First-principles data

| Compound | Space group | System | Method | Remark | Result | experiment |
|---|---|---|---|---|---|---|
| scheelite-type NaO4I | - | (001) biaxial strain, ε = +1.5% | DFT (PBE) | without LO-TO splitting | top zone-centre optical mode 796 1/cm | unstrained NaO4I (I41/a): highest zone-centre phonon = 847.3 cm⁻¹ (powder, 293 K, Raman) |
| BaY2CuO5 | Immm | - | SevenNet-0 (machine-learned potential) | - | wavenumber of the lowest-lying optical phonon at the Brillouin zone centre (negative if imaginary) -57.86 1/cm | - |
| Cs4BiNbCl12 | No. 166 | - | DFT (PBE) | - | wavenumber of the lowest-lying optical phonon at the Brillouin zone centre (negative if imaginary) -30.48 1/cm | - |
| ordered ZnS0.5Se0.5 | No. 160 | +1.2% uniaxial deformation along [0001] | DFT (PBEsol) | without LO-TO splitting | top zone-centre optical mode 295 1/cm | - |
| ordered Zr0.25Ti0.75Si | No. 6 | - | DFT (PBE) | - | V/N 15.7 Å3/atom | - |
| BiPO4 | Cmcm | - | LAK | - | hole eff. mass (directional harmonic avg.) 0.752 m₀ | - |
| ordered Si0.5Ge0.5 | No. 44 | - | DFT (PBEsol) | - | hole eff. mass (directional harmonic avg.) 0.148 m₀ | - |
| GeBiSbS4 | No. 8 | - | r2SCAN meta-GGA | doubtful: it includes the strain energy of another functional's geometry | formation enthalpy -0.25 eV per atom | - |
| In5AlN6 | No. 115 | (001) biaxial strain, ε = +2.25% | DFT (PBEsol) | - | V/N 14.7 Å3/atom | - |
| Na5PF2 | No. 123 | under 9 GPa pressure | PBE+D4 | doubtful | density of electronic states g(E) within roughly 0.2 eV on either side of the Fermi level 0.100 states/eV per atom | - |
| 4H-SiC | No. 186 | (0001) biaxial strain, ε = +1.5% | GW (G0W0 from PBE) | - | calculated VBM–CBM gap 3.00 eV | unstrained SiC (4H, P63mc): band gap = 3.3 eV (indirect) |
| AuInCl4 | No. 12 | - | HSE06 hybrid DFT | - | calculated VBM–CBM gap 2.16 eV | - |
| Ti5Ge3 | No. 193 | -1% uniaxial deformation along [1-100] | PET-OMAD-S (machine-learned potential) | - | V/N 15.6 Å3/atom | unstrained Ti5Ge3 (P63/mcm): volume = 16.06 Å³/atom (diffraction) |
| CsTlCl3 | No. 225 | - | rSCAN | - | electron effective mass 0.31 m₀ | - |
| ScTi3C4 | Cmmm | - | revPBE | - | density of electronic states g(E) within roughly 0.2 eV on either side of the Fermi level 0.271 states/eV per atom | - |
| Hf2Zr3O10 | C2/m | +3% shear strain between [001] and [010] | r2SCAN meta-GGA | doubtful | hole eff. mass (directional harmonic avg.) 0.712 m₀ | - |
| TaVO5 | No. 11 | - | r2SCAN meta-GGA | - | calculated VBM–CBM gap 1.85 eV | - |
| InGa2As3 | No. 44 | - | GFN1-xTB (tight binding) | - | ΘD (elastic) 244.5 K | - |
| ordered ZnSe0.5Te0.5 | No. 3 | - | DFT (PBEsol) | - | hole eff. mass (directional harmonic avg.) 0.115 m₀ | - |
| ordered CdS0.5Se0.5 | No. 129 | - | DFT (PBEsol) | - | V/N 21.1 Å3/atom | - |
| ordered Sn0.25Si0.75O2 | No. 5 | - | HSE06@PBE | - | calculated smallest valence-to-conduction band gap at the same k-point 5.291 eV | - |
| Al3AsSb2 | No. 44 | - | DFT (PBE) | - | cell length a 4.292 angstrom; b 12.86 angstrom; cell length c 6.056 angstrom; density 3.967 g/cm^3; avg. NN distance rNN 2.561 angstrom; shortest center-to-vertex distance in the Sb coordination polyhedron 2.675 angstrom | - |
| PaOBr3 | No. 12 | - | rVV10 | doubtful | hole eff. mass (directional harmonic avg.) 2.090 m₀ | - |
| GaAlSe3 | C2/m | -1% biaxial strain in the (001) plane | DFT (PBE) | - | cell length a 16.28 angstrom; b 3.819 angstrom; cell length c 7.499 angstrom; density 4.870 g/cm^3; avg. NN distance rNN 2.464 angstrom; shortest center-to-vertex distance in the Al coordination polyhedron 2.529 angstrom | - |